Calculated properties

## Ba3SrS2H4 (space group Cm)
DFT (PBEsol) results
mean atomic volume: 23.8 A^3/atom

## Fr2Na3Br5 (space group C2/m)
DFT (r2SCAN) results
mean atomic volume: 36.3 A^3/atom

## La3Pt4Ge2 (space group C2/m)
DFT (r2SCAN) results
mean atomic volume: 22.9 A^3/atom

## TaO (space group Pm-3m)
DFT (r2SCAN) results
mean atomic volume: 12.4 A^3/atom
lab value: TaO (Fm-3m): volume 10.50 Å³/atom (diffraction)

## CaSn3GeO9 (space group C2)
hybrid DFT (HSE06) results
mean atomic volume: 14.4 A^3/atom

## Ag2MoO4 (space group Fd-3m)
DFT (r2SCAN) results
mean atomic volume: 14.4 A^3/atom
lab value: volume 14.45 Å³/atom (298 K, diffraction)

## YScInN3 (space group P4/nmm)
PET-MAD-S 1.6 (machine-learned potential) results
mean atomic volume: 13.0 A^3/atom

## TaNiCu (space group P-6m2)
PET-OMat-S (machine-learned potential) results
mean atomic volume: 13.4 A^3/atom